First-principles data

crystal; symmetry; case; expt.; method; result
orthorhombic yttrium(III) oxide; Pbcn; -; Y2O3 (Ia-3): density = 5.01 g/cm³ (theoretical density); r²SCAN; "a-axis length 8.323 Å; cell parameter along the b axis 5.764 Å; length of lattice vector c 5.879 Å; density ρ 5.318 g cm⁻³; average nearest-neighbor distance ⟨dNN⟩ 2.235 Å"
HfNi5; F-43m; -; a = 6.69 Å (fcc); PBEsol; "a-axis length 6.579 Å; density ρ 11.01 g cm⁻³; average nearest-neighbor distance ⟨dNN⟩ 2.448 Å; smallest first-neighbour distance of hafnium 2.729 Å; longest Hf bond length in the first coordination shell 2.849 Å"
rhombohedral Li4AuCuSb2; R3m; biaxially strained by +2% in the (0001) plane; -; PBEsol; "a-axis length 4.603 Å; length of lattice vector c 21.96 Å; density ρ 6.575 g cm⁻³; average nearest-neighbor distance ⟨dNN⟩ 2.721 Å; smallest first-neighbour distance of lithium 2.690 Å; longest Li bond length in the first coordination shell 3.287 Å"
orthorhombic Mn6Pt5Cu; Pmmm; biaxially strained by -1.6% in the (010) plane; -; PBE; "a-axis length 2.866 Å; cell parameter along the b axis 7.117 Å; length of lattice vector c 8.625 Å; density ρ 12.92 g cm⁻³; average nearest-neighbor distance ⟨dNN⟩ 2.687 Å; smallest first-neighbour distance of platinum 2.674 Å"
orthorhombic dinickel germanide; Pnma; -; -; PBE; "a-axis length 5.148 Å; cell parameter along the b axis 3.838 Å; length of lattice vector c 7.286 Å; density ρ 8.767 g cm⁻³; average nearest-neighbor distance ⟨dNN⟩ 2.393 Å; smallest first-neighbour distance of nickel 2.376 Å"
trigonal SnPt2S3Se3; P3m1; +0.75% uniaxial deformation along [11-20]; -; r2SCAN+D3(BJ); "a-axis length 3.667 Å; length of lattice vector c 16.38 Å; density ρ 7.297 g cm⁻³; average nearest-neighbor distance ⟨dNN⟩ 2.508 Å; smallest first-neighbour distance of tin 2.665 Å; longest Sn bond length in the first coordination shell 2.675 Å"
cubic Cs2NaGaF6; Fm-3m; -; -; PBE; "a-axis length 8.857 Å; density ρ 4.518 g cm⁻³; average nearest-neighbor distance ⟨dNN⟩ 2.250 Å"
FeB-type titanium monosilicide; -; -1.5% uniaxial deformation along [100]; "TiSi (Pnma): a = 6.55, b = 3.64, c = 4.99 Å (published cell of synthetic TiSi, on the paper's own axes); unstrained TiSi (Pnma): density = 4.32 g/cm³ (X-ray)"; PBEsol; "a-axis length 6.358 Å; cell parameter along the b axis 3.642 Å; length of lattice vector c 4.977 Å; density ρ 4.378 g cm⁻³; average nearest-neighbor distance ⟨dNN⟩ 2.470 Å; smallest first-neighbour distance of silicon 2.394 Å"